First-principles data

Compound & Space group & Case & experimental value & Method & Remark & Atomic volume [Å³ per atom] \\
\hline
Sn$_{3}$GeSi & R3m & -2% biaxial strain in the (0001) plane & - & PBE & - & 30 \\
In$_{2}$SeS & P-6m2 & +1.5% biaxial strain in the (0001) plane & - & PET-OMat-S+D3(BJ) (machine-learned potential) & - & 28 \\
Ti2Nb2Co5Ni & P4/mmm & +0.75% uniaxial strain along [110] & - & PBE & - & 13 \\
GaAlO$_{3}$ & R32 & -2.4% biaxial strain in the (10-10) plane & - & MACE-MPA-0 (machine-learned potential) & - & 9 \\
NaFe11O17 & Cm & - & - & PBE+U & - & 13 \\
WMoN$_{2}$ & P6$_{3}$/mmc & -1.5% uniaxial strain along [0001] & - & PET-OMat-S (machine-learned potential) & - & 10 \\
B1 NaBr & - & - & volume 26.64 Å³/atom (diffraction) & r2SCAN & - & 26 \\
Co$_{2}$Ni$_{2}$CuPd & P3m1 & +2% uniaxial strain along [0001] & - & EAM (force field) & - & 12 \\
Zr7V & P-6m2 & - & - & PET-OMat-S (machine-learned potential) & - & 22 \\
MnGa$_{2}$Se$_{4}$ & I-42m & - & MnGa2Se4 (I-4): volume 24.76 Å³/atom (diffraction) & PBE & not the ground state & 26 \\
Sn$_{2}$SSe & P4/mmm & - & - & r2SCAN & - & 26 \\
CoPd & P4/mmm & +2% biaxial strain in the (001) plane & - & PBEsol & - & 13 \\
MgZn$_{5}$O$_{6}$ & Cm & -2% uniaxial strain along [100] & - & MACE-MPA-0 (machine-learned potential) & - & 12 \\
In$_{2}$AlNP$_{2}$ & P3m1 & at 4.5 GPa & - & r2SCAN+rVV10 & - & 19 \\
B2NP & P-3m1 & - & - & rVV10 & - & 11 \\
W$_{2}$MoO$_{9}$ & P-3m1 & - & - & SevenNet-l3i5 (machine-learned potential) & - & 14 \\
ZrTiN$_{2}$ & Pmmn & - & - & LDA & - & 10 \\
B20 CoSi & P213 & -1% uniaxial strain along [001] & - & PBEsol & - & 11 \\
Zr$_{2}$NiZnAl$_{2}$ & C2/m & -1% biaxial strain in the (001) plane & - & PBEsol & - & 16 \\
Ti$_{2}$NbN$_{3}$ & Immm & +2% biaxial strain in the (100) plane & - & PW91 & - & 10 \\
CoAg & Pm-3m & - & - & PBEsol & - & 14 \\
Y$_{4}$As$_{2}$O$_{3}$ & P-6m2 & - & - & LDA & - & 18 \\
SbNbO$_{4}$ & P4/mmm & - & SbNbO4 (Pna21): volume 13.47 Å³/atom (diffraction) & SevenNet-0 (machine-learned potential) & - & 12 \\
InGa$_{3}$N$_{4}$ & P3m1 & -3% uniaxial strain along [0001] & - & PBE+D4 & - & 12 \\
NdS & Fm-3m & -2.4% uniaxial strain along [001] & unstrained NdS (Fm-3m): volume 23.03 Å³/atom (diffraction) & CHGNet 0.3.0 (machine-learned potential) & - & 23 \\
Sn$_{2}$ZrS$_{5}$Se & P3m1 & - & - & rev-vdW-DF2 & - & 23 \\
LiNaCo2O4 & C2/m & - & - & RPBE & - & 9 \\
Ag3AsO4 & P-43n & - & volume 14.31 Å³/atom (diffraction) & PBE & - & 15 \\
CrWN$_{2}$ & Imm2 & - & - & PBE & - & 9 \\
CuAu-ordered GaAlAs2 & P-4m2 & -1% biaxial strain in the (001) plane & - & GFN1-xTB (tight binding) & - & 23 \\
B$_{6}$N$_{5}$Sb & Amm2 & - & - & PBE+D3(BJ) & - & 10 \\
CoGe & Pm-3m & - & - & WC & - & 12 \\